Computed values

DFT-r2SCAN predicts that HfZrSn2O8 [P422] has a volume of 11.2 Å³/atom. PET-OMat-S+D3(BJ) (machine-learned potential) gives TiPt<sub>2</sub>S<sub>6</sub> [R-3, rhombohedral] (at 6 GPa) a volume of 16.5 Å³/atom. DFT (LDA) predicts that Pt<sub>5</sub>CuP [P4/mmm, tetragonal] (+2.4% uniaxial strain along [100]) has a volume of 14.5 Å³/atom. r2SCAN+D4 gives C<sub>4</sub>H<sub>4</sub>N<sub>8</sub> [P2<sub>1</sub>/c, monoclinic] (at 1.5 GPa) a volume of 9.4 Å³/atom. Experiment gives C4H4N8 (P21/c) at ambient pressure a volume of 10.52 Å³/atom (293 K, diffraction).